Sr2ZnO3 in Pnma was studied in BLYP, where its computed minimum vertical band gap equals 2.850 eV.
MoPt2Ag in P4/mmm, No. 123 was studied in DFT-r2SCAN, where its mean atomic volume equals 15.7 Å3/atom.
Within DFT-r2SCAN, B4N3As in P3m1, No. 156 ((0001) biaxial strain, ε = +2.4%) (remark: doubtful: the k-mesh, or the interpolation on it, may be too coarse) is found to have a total EPC strength λ of 0.465.
In2AlP2Sb in P3m1, No. 156 was studied in PET-MAD-S 1.6 (machine-learned potential), where its mean atomic volume equals 26.9 Å3/atom.
Within DFT (LDA), KAg3ZrSe4 in P-43m, No. 215 (+0.8% strain applied along the [110] axis) is found to have a mean atomic volume of 27.9 Å3/atom.
ScTe in P63/mmc, No. 194 ((0001) biaxial strain, ε = +1.6%) was studied in DFT-PBEsol, where its mean atomic volume equals 24.7 Å3/atom. Measurements on unstrained ScTe (P63/mmc) find a volume of 24.71 Å³/atom (293 K, diffraction).
Na3In2GaO6 in P-31m, No. 162 (-1% strain applied along the [0001] axis) was studied in MACE-MPA-0 (machine-learned potential), where its total energy per atom referenced to zero strain equals 0.773 meV/atom and its uniaxial stress σ (positive in tension) equals -2.012 GPa.
CdHg3S2Te2 in Amm2 was studied in DFT (LDA), where its lowest zone-center optical phonon frequency (negative if imaginary) equals 18.44 cm^-1.
Within DFT-r2SCAN, Mn2CoGe in F-43m, No. 216 (+0.75% strain applied along the [001] axis) is found to have a mean atomic volume of 13.2 Å3/atom.
CaCl2 in R-3m, No. 166 was studied in r2SCAN+D3(BJ) (remark: doubtful: two programs disagree under rev-vdW-DF2), where its cell length c equals 16.71 Å.
HfNb2C2 in Immm, No. 71 was studied in PET-MAD-S 1.6 (machine-learned potential), where its ΔEf equals -0.79 eV atom⁻¹.
Within DFT-HSE06, Pd2CuSn4 in R-3m, No. 166 ((10-10) biaxial strain, ε = -0.8%) is found to have an electronic density of states near the Fermi level (within about 0.2 eV) of 0.294 states/eV per atom, a total energy per atom referenced to zero strain of 1.006 meV/atom and an average of the two in-plane principal stresses (tension taken as positive) of -0.974 GPa.
Within MN12-L, ScZrRuFe in F-43m, No. 216 (-2.25% equibiaxial strain in (001), other strain components zero) is found to have an electronic density of states near the Fermi level (within about 0.2 eV) of 0.396 states/eV per atom and an avg. Fermi velocity vF of 6.758 10⁵ m/s.
CaTiPt2Ga in I-4m2, No. 119 was studied in DFT-PBEsol, where its lowest zone-center optical phonon frequency (negative if imaginary) equals 95.72 cm^-1.
NaLi2Bi in Immm was studied in DFT-r2SCAN (remark: doubtful: two programs disagree under PBEsol), where its maximum phonon frequency at Γ (simulation cell) equals 346.1 cm^-1.
Within r2SCAN+rVV10, HfTiS4 in P-3m1, No. 164 ((0001) biaxial strain, ε = +3.6%) is found to have a total energy per atom referenced to zero strain of 27.55 meV/atom and an average of the two in-plane principal stresses (tension taken as positive) of 5.681 GPa.